Compound  Space group  Functional  Cell volume per atom [Å^3/atom]  experimental value
tetragonal ScCd<sub>15</sub>  P4/mmm, no. 123  r2SCAN  21.6  -
orthorhombic LuInO<sub>3</sub>  Ibca, no. 73  r2SCAN  13.5  -
orthorhombic Ca<sub>23</sub>SnGe<sub>4</sub>O<sub>32</sub>  Amm2, no. 38  HSE06  14.0  -
Mg3In  R-3m  r²SCAN+rVV10  22.0  -
Sr4RhSn11O16  P1  r2SCAN  18.1  -
monoclinic LiAsO<sub>3</sub>  C2/c, no. 15  r²SCAN+rVV10  11.3  volume 11.80 Å³/atom (diffraction)
cubic Lu<sub>3</sub>Al<sub>5</sub>O<sub>12</sub>  Ia-3d, no. 230  HSE06  10.6  -
orthorhombic CdInSbTe  Pmm2, no. 25  r2SCAN  35.5  -